Calculated properties

compound & space group & system & theory & remark & result & lab value \\
\hline
Ga2AlP2As & Cm & +1.6% uniaxial strain along [100], other dimensions held & r²SCAN+rVV10 & - & theoretical energy gap 1.63 eV & - \\
RbAgSeTe2 & C2/c & - & DFT-r2SCAN & - & density of states N(E) averaged over approximately E$_F$ ± 0.2 eV 0.142 states/eV per atom & - \\
Ca1 Cs2 S2 & Ibam & - & DD-PBE0 & - & theoretical minimum direct energy gap 4.909 eV & - \\
Hf1 Ir2 Sc2 & P-3m1 & - & v2-sregTM & - & density of states N(E) averaged over approximately E$_F$ ± 0.2 eV 0.590 states/eV per atom & - \\
BaSrO4 & Pmmm & 1 + 1 superlattice & r²SCAN+D3(BJ)-ATM & doubtful & CBM effective mass 0.73 m0 & - \\
C2 Ca1 Mg1 Rh2 & Fmmm & - & MS-PBEl & - & theoretical energy gap 0.00 eV & - \\
Ag1 Ge1 La1 Sr1 & F-43m & - & DFT-HSE06 & without LO-TO splitting & top zone-centre optical mode 133 cm⁻¹ & - \\
Ga5 In1 P5 Sb1 & P3m1 & - & DFT-HSE06 & - & theoretical energy gap 0.45 eV & - \\
ordered Sc$_{0.25}$Ga$_{0.25}$Al$_{0.5}$N & R3m & ε$_{biax}$ = +0.75% in the (0001) plane & DFT-PBEsol & - & theoretical minimum direct energy gap 2.661 eV & - \\
Br1 Ca2 I1 O1 & C2/m & - & DFT-r2SCAN & - & lowest zone-center optical phonon frequency (negative if imaginary) 45.02 cm⁻¹; mean electronic dielectric constant ε$_∞$ 3.293; polarization-averaged long-wavelength refractive index 1.815 & - \\
RbLi2CuSe2 & I4mm & - & HSE06+BSE & - & median optical transition energy E$_{med}$ 5.288 eV & - \\
Fe6 Hf2 Ta3 Zr1 & Cmmm & - & optB88-vdW & doubtful: it includes the strain energy of another functional's geometry & ΔH$_f$ -0.28 eV per atom & - \\
C1 Cu1 Ir1 Y2 & P4/mmm & - & DFT-r2SCAN & - & ΔH$_f$ -0.57 eV per atom & - \\
ordered Sn$_{0.5}$Si$_{0.5}$Pb & R3m & - & DFT-HSE06 & - & density of states N(E) averaged over approximately E$_F$ ± 0.4 eV 0.126 states/eV per atom & - \\
Ba1 Br1 H1 S1 & P6$_3$mc & - & MS0 & - & ΔH$_f$ -1.63 eV per atom & - \\
cinnabar-type HgO & - & ε$_{biax}$ = +1.5% in the (11-20) plane & r²SCAN+D3(BJ) & - & lowest zone-center optical phonon frequency (negative if imaginary) 37.56 cm⁻¹ & - \\
ordered RbSbS$_{0.5}$Te$_{1.5}$ & P1 & - & DFT (LDA) & doubtful: it includes the strain energy of another functional's geometry & ΔH$_f$ -0.50 eV per atom & - \\
As1 Ba1 O6 Sc1 Sr1 & F-43m & - & QSGW & - & theoretical energy gap 6.70 eV & - \\
ordered GaP$_{0.25}$As$_{0.5}$Sb$_{0.25}$ & P-42m & - & GFN1-xTB (tight binding) & - & B$_0$ 60 GPa & - \\
Cd1 K2 S3 Si1 Te1 & Cm & constrained to the Ag$_2$CdSiS$_3$Te lattice & DFT-r2SCAN & - & lowest zone-center optical phonon frequency (negative if imaginary) -40.30 cm⁻¹ & - \\
Hf1 Mg1 O3 & R3c & - & rSCAN & - & ΔH$_f$ -3.56 eV per atom & - \\
Ni1 O2 & P6$_3$mc & ε$_{biax}$ = -0.75% in the (0001) plane & rVV10 & doubtful: it relaxed to a cell whose proportions differ from the given one's by over 8% & average volume per atom 10.0 Å³/atom & - \\
Ca1 F6 K2 Mg1 & Fm-3m & constrained to the Rb$_2$CaMgF$_6$ lattice & PBE0-1/3 & - & theoretical minimum direct energy gap 10.47 eV & - \\
ordered WGe$_{0.5}$Si$_{1.5}$ & P4mm & - & DFT-r2SCAN & - & ρ$_{calc}$ 10.51 g/cm^3; avg. NN distance r$_{NN}$ 2.591 angstrom; lattice constant a 3.239 angstrom; lattice constant c 7.905 angstrom; average distance from the W site to its 12 nearest neighbors 2.737 angstrom & - \\
Ta2Co3Cu & R-3m & +2.25% shear strain between [0001] and [1-100] & DFT-r2SCAN & without LO-TO splitting & top zone-centre optical mode 396 cm⁻¹ & - \\
ordered KNa$_{0.5}$Li$_{0.5}$S & P-4m2 & - & PET-MAD-S 1.6 (machine-learned potential) & - & average volume per atom 23.8 Å³/atom & - \\
Ag1 Cd1 Na1 O4 Pb1 & I-4 & - & MACE-MPA-0 (machine-learned potential) & - & average volume per atom 17.7 Å³/atom & - \\
As2 Ba1 Hf1 O8 & C2/m & - & MACE-MPA-0 (machine-learned potential) & - & ΔH$_f$ -2.39 eV per atom & - \\
O4 Ti1 Zn2 & Pbam & - & DFT-r2SCAN & - & theoretical minimum direct energy gap 2.598 eV & O4 Ti1 Zn2 (cubic inverse spinel, Fd-3m): optical gap 3.44 eV (direct Tauc plot, phase assigned within multiphase powder, diffuse reflectance Tauc plot) \\
Cu1 Li1 Na1 P1 S4 & I-4 & - & DFT-PBEsol & - & ΔH$_f$ -0.74 eV per atom & - \\
akimotoite (MgSiO3) & R-3 & -0.75% uniaxial strain along [1-100] & DFT-PBEsol & - & lowest zone-center optical phonon frequency (negative if imaginary) 280.2 cm⁻¹; mean electronic dielectric constant ε$_∞$ 3.200; polarization-averaged long-wavelength refractive index 1.789 & unstrained MgSiO3 (Pbca): electronic permittivity 2.66 (along c, 60 K, polarised infrared reflectance); unstrained MgSiO3 (enstatite): refractive index 1.65 (approximate average index) \\
SnGeSi & P3m1 & +1% biaxial strain in the (0001) plane & GFN1-xTB (tight binding) & - & average volume per atom 26.3 Å³/atom & - \\